IrKS2 (P3m1) by GGA-PBEsol => minimum optical phonon frequency ω_min at the Γ point (imaginary modes negative) 92.56 cm-1
Cd4ZnBeSe6 (Cm) by GGA-PBEsol => volume 25 Å³/atom
SnAl2ZnO6 (P-3m1), +2.4% biaxial strain in (0001), no Poisson relaxation by LDA => calculated energy gap 0.0 eV
Pb3La4GeO4 (I4mm), lattice fixed to that of La4SnPb3O4 by GGA-PBEsol => calculated energy gap 0.0 eV
cristobalite-type aluminum phosphate (I-4), under uniaxial strain of +2.25% in the [100] direction by N12-SX => volume 17 Å³/atom; vs measured: unstrained AlPO4 (P3121): volume = 12.86 Å³/atom (diffraction)
GaInRb2H4 (Amm2) by r²SCAN => average electron effective mass 0.13 mₑ
Mn3Pb (Fm-3m), on the lattice of Mn3Ge by r2SCAN+rVV10 => net magnetization 1.8 μB/atom
MgGeAs2 (I-42d), at 4.5 GPa by r²SCAN => minimum optical phonon frequency ω_min at the Γ point (imaginary modes negative) 66.15 cm-1
CuAuZr2 (Cmmm) by HSE03 => minimum optical phonon frequency ω_min at the Γ point (imaginary modes negative) 71.76 cm-1
Al6VNb (P4/mmm) by LDA => density of electronic states g(E) within roughly 0.2 eV on either side of the Fermi level 0.201 states/eV per atom
AlTe (R-3m), -0.75% biaxial strain in the (0001) plane by rev-vdW-DF2 => strain-induced change in total energy 0.912 meV per atom, half-trace of the in-plane stress tensor (compression negative) -0.633 GPa
Hg4ZnSe5 (R3m) by GGA-PBEsol => c44 14.06 GPa, isotropic Poisson ratio (VRH) 0.366, isotropic aggregate V_P 3.119 km/s, polycrystalline shear wave velocity 1.432 km/s, Debye temperature derived from elastic moduli 158.9 K
Bi2CaBa4O2 (P4/mmm) by GGA-PBEsol => volume 31 Å³/atom
Pd7In (I4/mmm), +2% uniaxial strain along [100] by rev-vdW-DF2 => density of electronic states g(E) within roughly 0.2 eV on either side of the Fermi level 1.281 states/eV per atom
AlAuS2 (C2/c), +1.5% (001) biaxial strain by GW (G0W0@HSE06) => calculated minimum direct band gap 2.158 eV
PbSn2SiO8 (Imm2), lattice fixed to that of Sn2GeSiO8 by PBE0 => calculated energy gap 4.0 eV